First-principles data

Mg2SiGeO6 [No. 12] by rigid-ion Morse (force field) → shear modulus (Hill average) 71.94 GPa, Young's modulus (Hill average) 193.1 GPa, highest zone-centre vibration of the computed cell 877.1 cm⁻¹, energy of mixing from MgSiO3 and MgGeO3 in the Cmcm structure 4.550 meV/atom, Poisson's ratio (Hill average) 0.342, longitudinal speed of sound in a polycrystal 8.153 km/s
Hf3Ti3GeSi2 [No. 189] by PET-MAD-S 1.6 (machine-learned potential) → shear modulus (Hill average) 72.96 GPa, Young's modulus (Hill average) 182.9 GPa, elastic constant C11 220.9 GPa, elastic constant C12 67.79 GPa, elastic constant C13 94.53 GPa, elastic constant C33 161.9 GPa
HgSbTeI [No. 8] by PET-OMat-S (machine-learned potential) → shear modulus (Hill average) 8.02 GPa, Young's modulus (Hill average) 20.19 GPa, Poisson's ratio (Hill average) 0.259, longitudinal speed of sound in a polycrystal 1.994 km/s, transverse speed of sound in a polycrystal 1.138 km/s, elastic Debye temperature 111.3 K
GaAlSe3 [No. 161] by DFT (PBEsol) → shear modulus (Hill average) 32.71 GPa, Young's modulus (Hill average) 86.30 GPa, elastic constant C11 132.7 GPa, elastic constant C12 63.97 GPa, elastic constant C13 47.28 GPa
Pt2B [No. 70] by PET-MAD-S 1.6 (machine-learned potential) → shear modulus (Hill average) 43.35 GPa, Young's modulus (Hill average) 121.9 GPa, Poisson's ratio (Hill average) 0.406, longitudinal speed of sound in a polycrystal 4.024 km/s, transverse speed of sound in a polycrystal 1.605 km/s, elastic Debye temperature 229.1 K
SnPt3S4Se4 [No. 164] by PET-OMat-S+D3(BJ) (machine-learned potential) (remark: doubtful: it relaxed to a cell whose proportions differ from the given one's by over 8%) → shear modulus (Hill average) 37.05 GPa, Young's modulus (Hill average) 91.49 GPa, elastic constant C11 166.1 GPa, elastic constant C12 48.50 GPa, elastic constant C13 31.89 GPa, elastic constant C33 51.38 GPa
CsRbAg6Te3S [No. 8] by DFT (PBEsol) → shear modulus (Hill average) 7.31 GPa, Young's modulus (Hill average) 18.43 GPa, energy of mixing from CsRbAg6Te4 and CsRbAg6S4 in the C2/m structure 1.048 meV/atom, Poisson's ratio (Hill average) 0.260, longitudinal speed of sound in a polycrystal 2.077 km/s, transverse speed of sound in a polycrystal 1.183 km/s
Au3In4Sn2 [No. 119] by PET-OMat-S (machine-learned potential) → shear modulus (Hill average) 15.13 GPa, Young's modulus (Hill average) 40.85 GPa, elastic constant C11 66.46 GPa, elastic constant C12 34.83 GPa, elastic constant C13 35.32 GPa, elastic constant C33 63.36 GPa
MgAl2O4 [No. 63] by SevenNet-0+D3(BJ) (machine-learned potential) → shear modulus (Hill average) 116.1 GPa, Young's modulus (Hill average) 293.6 GPa, Poisson's ratio (Hill average) 0.265, longitudinal speed of sound in a polycrystal 9.614 km/s, transverse speed of sound in a polycrystal 5.439 km/s, elastic Debye temperature 879.0 K; vs experimental value: MgAl2O4 (Fd-3m): shear modulus 106 GPa (294 K, impulse excitation of vibration), Debye temperature 860 K; MgAl2O4 (spinel, Fd-3m): Young's modulus 238 GPa (ceramic, 298 K), Poisson's ratio 0.26 (polycrystal), longitudinal speed of sound 9.714 km/s (single crystal, 298 K, Hill average from single-crystal elastic constants, ultrasonic pulse), transverse speed of sound 5.65 km/s
Ba4Sr2N3H3 [No. 12] by hybrid DFT (HSE06) → shear modulus (Hill average) 20.40 GPa, Young's modulus (Hill average) 51.26 GPa, energy of mixing from Ba2NH and Sr2NH in the P-3m1 structure 4.871 meV/atom, Poisson's ratio (Hill average) 0.257, longitudinal speed of sound in a polycrystal 3.575 km/s, transverse speed of sound in a polycrystal 2.045 km/s
Ta4NbAu [No. 38] by SevenNet-l3i5 (machine-learned potential) → shear modulus (Hill average) 24.62 GPa, Young's modulus (Hill average) 70.82 GPa, highest zone-centre vibration of the computed cell 160.8 cm⁻¹, energy of mixing from Nb5Au and Ta5Au in the Cmmm structure 0.531 meV/atom, Poisson's ratio (Hill average) 0.438, longitudinal speed of sound in a polycrystal 3.815 km/s
Zr2Br3ClI4 [No. 1] by PET-OMat-S+D3(BJ) (machine-learned potential) → shear modulus (Hill average) 6.54 GPa, Young's modulus (Hill average) 16.21 GPa, highest zone-centre vibration of the computed cell 366.5 cm⁻¹, energy of mixing from ZrBr2I2 and ZrCl2I2 in the C2/c structure 0.716 meV/atom, Poisson's ratio (Hill average) 0.240
SrHfIr2Al [No. 119] by SevenNet-0 (machine-learned potential) → shear modulus (Hill average) 28.79 GPa, Young's modulus (Hill average) 79.65 GPa, elastic constant C11 135.7 GPa, elastic constant C12 84.50 GPa, elastic constant C13 108.0 GPa, elastic constant C33 186.6 GPa
Zr3Pt2Se10 [No. 12] by PET-MAD-S 1.6+D3(BJ) (machine-learned potential) → shear modulus (Hill average) 16.95 GPa, Young's modulus (Hill average) 43.33 GPa, highest zone-centre vibration of the computed cell 252.7 cm⁻¹, Poisson's ratio (Hill average) 0.278
CaNbO4 [No. 2] by MACE-MPA-0 (machine-learned potential) → shear modulus (Hill average) 28.20 GPa, Young's modulus (Hill average) 76.03 GPa, Poisson's ratio (Hill average) 0.348, longitudinal speed of sound in a polycrystal 5.691 km/s, transverse speed of sound in a polycrystal 2.749 km/s, elastic Debye temperature 376.3 K
FeGa2Al6 [No. 189] by SevenNet-l3i5 (machine-learned potential) → shear modulus (Hill average) 11.68 GPa, Young's modulus (Hill average) 33.23 GPa, elastic constant C11 112.4 GPa, elastic constant C12 77.38 GPa, elastic constant C13 68.78 GPa, elastic constant C33 64.86 GPa